DFT results

* SrCaPtAl intermetallic (space group R3m), (11-20) facet, 6.5 Å slab: PBEsol E<sub>surf</sub> 0.8 J m-2
* HoAu<sub>2</sub> intermetallic (space group I4/mmm): WC maximum local spin moment 3.637 Bohr magnetons; vs expt.: ordered moment 6.4 μB (for Ho, neutron powder diffraction)
* titanium molybdenum phosphide Ti<sub>2</sub>MoP<sub>2</sub> (space group P4/mbm): LDA density of states within about 0.4 eV of the Fermi energy 0.601 states/eV per atom
* rubidium silver selenide RbAg<sub>3</sub>Se<sub>2</sub> (space group C2/m): revTPSS (remark: doubtful: it includes the strain energy of another functional's geometry) ΔH<sub>f</sub> -0.4 eV per atom
* hafnium titanium carbide Hf<sub>5</sub>Ti<sub>2</sub>C<sub>7</sub> (space group C2/m): SG4 density of states within about 0.4 eV of the Fermi energy 0.158 states/eV per atom
* InAl<sub>5</sub>N<sub>5</sub>As (space group P3m1), substitutional Si on the In site (SiIn), 1/4 substitution: PBEsol density of states within about 0.4 eV of the Fermi energy 0.097 states/eV per atom
* Nb (space group Im-3m): LDA density of states within about 0.4 eV of the Fermi energy 1.381 states/eV per atom
* SnGeSi<sub>4</sub>N<sub>8</sub> (space group Pm): r2SCAN mass density 4.252 g/cm3, average nearest-neighbor distance 1.757 Å, a-axis lattice constant 7.760 Å, b lattice parameter 3.013 Å, c 7.905 Å, lattice parameter β (conventional cell) 118.6 °
* AgZn<sub>5</sub>Ga<sub>4</sub> intermetallic (space group R-3m), neutral N at an interstitial site (N<sub>i</sub>), 40-atom supercell: r2SCAN+SOC density of states within about 0.4 eV of the Fermi energy 0.275 states/eV per atom
* SrTaNiAs2 (space group F222): SCAN+rVV10 mean atomic volume 20 Å³ per atom
* Ga<sub>2</sub>Al<sub>2</sub>P<sub>3</sub>As (space group C2), neutral Ga monovacancy (VGa), 32-atom supercell, referenced to the pure elements: r2SCAN (remark: doubtful: it includes the strain energy of another functional's geometry) defect formation energy 4.7 eV
* Mg2ZnO3 (space group C2/c): vdW-DF-cx (remark: doubtful: it includes the strain energy of another functional's geometry) ΔH<sub>f</sub> -2.5 eV per atom
* ScInAl intermetallic (space group P-6m2), (11-20) facet, 7.0 Å slab: WC (remark: doubtful) density of states within about 0.2 eV of the Fermi energy 0.741 states/eV per atom
* Zr<sub>3</sub>CAs(110) surface (space group Cmcm), 6.6 Å slab: r2SCAN density of states within about 0.2 eV of the Fermi energy 0.661 states/eV per atom
* Heusler TaCo<sub>2</sub>Al, substitutional Mn on the Al site (MnAl), 1/8 substitution: HSE06 density of states within about 0.4 eV of the Fermi energy 0.227 states/eV per atom, spin polarization around the Fermi energy 49.96 %, total magnetic moment per cell 20.01 Bohr magnetons, maximum local spin moment 3.875 Bohr magnetons
* titanium palladium antimonide TiPd<sub>5</sub>Sb (space group P4/mmm), neutral Ti monovacancy (VTi), 28-atom supercell, referenced to the pure elements: r2SCAN+D3(BJ) (remark: doubtful: it includes the strain energy of another functional's geometry) defect formation energy 2.7 eV